Calculated properties

SevenNet-l3i5 (machine-learned potential) predicts that ordered Hg0.2Zn0.8Se0.6Te0.4 (space group No. 160) has a lowest q = 0 optical phonon frequency ν_opt (minus sign if imaginary) of 19.27 cm⁻¹.
r2SCAN+rVV10 predicts that AlY2Sc2N5 (space group No. 160) has an electron effective mass m* of 0.26 mₑ.
DFT-PBE predicts that double perovskite WCuSr2O6 (uniaxial strain ε = +1.5% along [100]) has a cell parameter along the c axis of 8.523 Å, a D_calc of 6.691 g cm⁻³, an average nearest-neighbor distance of 2.087 Å, a minimum first-shell coordination distance d_min of Cu of 2.015 Å, a longest Cu bond length in the first coordination shell of 2.024 Å and an average strain perpendicular to the loading direction of -0.682 %. Experimentally, unstrained WCuSr2O6 (I4/m) has a = 5.429, c = 8.416 Å (300 K, neutron powder diffraction).
optB88-vdW gives ordered In0.5Ga0.5Se0.5Te0.5 (space group No. 160) a mean atomic volume of 31.1 Å³/atom.